PtS (P4₂/mmc, #131), -2.25% strain applied along the [001] axis
functional: DFT (PBEsol)
C33: 332.3 GPa
C44: 20.55 GPa
E_strain: 5.537 meV/atom
uniaxial stress σ (positive in tension): -4.196 GPa
Poisson's ratio (Voigt–Reuss–Hill average): 0.406
aggregate compressional wave velocity VP: 4.370 km/s

berndtite (SnS₂) (P3̄m1, #164), +0.5% (0001) biaxial strain
functional: PBE+D3(BJ)
C33: 30.32 GPa
C44: 11.88 GPa
E_strain: 0.414 meV/atom
average in-plane normal stress (+ tensile, − compressive): 0.708 GPa
Poisson's ratio (Voigt–Reuss–Hill average): 0.232
observed: unstrained SnS2 (2H (also labelled 1T), trigonal berndtite, P-3m1): C33 39 GPa (single crystal, 295 K, rho*v_L^2 from time-domain Brillouin scattering velocity)

KYS2 (R-3m)
functional: DFT (PBEsol)
C33: 77.18 GPa
C44: 28.78 GPa
Poisson's ratio (Voigt–Reuss–Hill average): 0.236
aggregate compressional wave velocity VP: 5.230 km/s
transverse sound velocity vt of the polycrystalline aggregate: 3.074 km/s
Debye temperature from elastic constants: 346.6 K

α-GeTe, at a pressure of 1 GPa
functional: DFT (PBEsol)
C33: 65.35 GPa
C44: 48.18 GPa
Poisson's ratio (Voigt–Reuss–Hill average): 0.203
aggregate compressional wave velocity VP: 3.903 km/s
transverse sound velocity vt of the polycrystalline aggregate: 2.381 km/s
Debye temperature from elastic constants: 265.4 K
observed: GeTe (R3m) at ambient pressure: Poisson's ratio 0.27 (resonant ultrasound spectroscopy at room temperature), transverse speed of sound 1.8 km/s (polycrystal, resonant ultrasound spectroscopy), Debye temperature 166 K (calorimetric, low-temperature limit); GeTe (rhombohedral, R3m) at ambient pressure: longitudinal speed of sound 3.384 km/s (ceramic, 300 K, ultrasonic flaw detector)

HfSiO (P4/nmm)
functional: DFT (PBEsol)
C33: 466.6 GPa
C44: 100.3 GPa
Poisson's ratio (Voigt–Reuss–Hill average): 0.243
aggregate compressional wave velocity VP: 5.998 km/s
transverse sound velocity vt of the polycrystalline aggregate: 3.496 km/s
Debye temperature from elastic constants: 494.8 K

Be (P6₃/mmc, #194)
functional: DFT (PBE)
C33: 377.7 GPa
C44: 164.9 GPa
Poisson's ratio (Voigt–Reuss–Hill average): 0.057
aggregate compressional wave velocity VP: 13.29 km/s
transverse sound velocity vt of the polycrystalline aggregate: 9.109 km/s
Debye temperature from elastic constants: 1483 K
observed: C33 340.4 GPa (hexagonal, single crystal, 225 K), C44 163 GPa (hexagonal, single crystal, 298 K, adiabatic), Poisson's ratio 0.05 (isotropic), longitudinal speed of sound 12890 m/s (293 K), transverse speed of sound 8.9 km/s, Debye temperature 1000 K (hcp, moderate-temperature value)

BN (P-6m2)
functional: rev-vdW-DF2
C33: 36.00 GPa
C44: 6.09 GPa
Poisson's ratio (Voigt–Reuss–Hill average): 0.219
observed: BN (cubic, F-43m): Poisson's ratio 0.15

CaCN₂ (R3̄m, #166), +1.5% (0001) biaxial strain
functional: DFT (PBEsol)
C33: 195.4 GPa
C44: 7.11 GPa
E_strain: 1.949 meV/atom
average in-plane normal stress (+ tensile, − compressive): 1.587 GPa
Poisson's ratio (Voigt–Reuss–Hill average): 0.370

CaTiO₃ (R3̄, #148)
functional: DFT (PBEsol)
C33: 207.3 GPa
C44: 59.23 GPa
Poisson's ratio (Voigt–Reuss–Hill average): 0.313
aggregate compressional wave velocity VP: 7.844 km/s
transverse sound velocity vt of the polycrystalline aggregate: 4.093 km/s
Debye temperature from elastic constants: 595.8 K
observed: CaTiO3 (Pnma): Debye temperature 750 K (calorimetric, from low-temperature heat capacity); CaTiO3 (orthorhombic, Pnma): longitudinal speed of sound 8.84 km/s (polycrystal); CaTiO3 (perovskite, Pnma): Poisson's ratio 0.25, transverse speed of sound 5.07 km/s (isotropic aggregate value)

WMoC (I4̄m2, #119)
functional: DFT (PBEsol)
C33: 526.6 GPa
C44: 161.6 GPa
isotropically averaged Drude plasma energy: 4.780 eV
ab-plane unscreened plasma frequency: 4.925 eV
ωp ∥ c: 4.476 eV
direction-averaged resistivity scaling figure of merit (ρ0λ): 11.50 10⁻¹⁶ Ω m²

SnSi₃ (P4̄m2, #115), +0.75% (001) biaxial strain
functional: DFT (PBEsol)
C33: 116.5 GPa
C44: 56.38 GPa
E_strain: 1.012 meV/atom
average in-plane normal stress (+ tensile, − compressive): 1.017 GPa
Poisson's ratio (Voigt–Reuss–Hill average): 0.237
aggregate compressional wave velocity VP: 6.125 km/s

Hf₂RuC (P6₃/mmc, #194)
functional: DFT (PBEsol)
C33: 388.8 GPa
C44: 71.30 GPa
Poisson's ratio (Voigt–Reuss–Hill average): 0.297
aggregate compressional wave velocity VP: 4.993 km/s
transverse sound velocity vt of the polycrystalline aggregate: 2.684 km/s
Debye temperature from elastic constants: 363.6 K